First-principles data

ReTe2, free-standing 2D crystal / PW91 / workfunction 3.94 eV
rock-salt TiN [#225], -1.5% [001] uniaxial strain / PBE / density of states within about 0.2 eV of the Fermi energy 0.421 states/eV per atom / average vF 7.048 10⁵ m/s / ΔE vs. the undeformed cell 3.687 meV/atom / uniaxial stress (tension positive) -8.702 GPa
monoclinic Zr6TiGeO16 [#5] / PBE / E_form -3.17 eV/atom
orthorhombic LiC [#71], ε_biax = +2% in the (010) plane / GLLB-SC (remark: doubtful: the differences between the cells may be largely numerical noise or rounding) / hole eff. mass (directional harmonic avg.) 2.495 m₀
face-centered cubic Ni / EAM (force field) / volume 10.9 Å³/atom [lab value: volume 10.94 Å³/atom (diffraction)]
alpha-CsPbBr3, -1.5% [110] uniaxial strain / PBE+D3(BJ) / ΔE vs. the undeformed cell 0.489 meV/atom / uniaxial stress (tension positive) -0.248 GPa
trigonal MgSc2Si2O8 [#165] / MACE-MPA-0 (machine-learned potential) / softest optical mode frequency at q = 0 (negative if unstable) 48.62 1/cm
trigonal Al4Se3S [#156], +1.6% (0001) biaxial strain, out-of-plane dimension fixed / GW (G₀W₀@PBE) / theoretical VBM–CBM gap 2.10 eV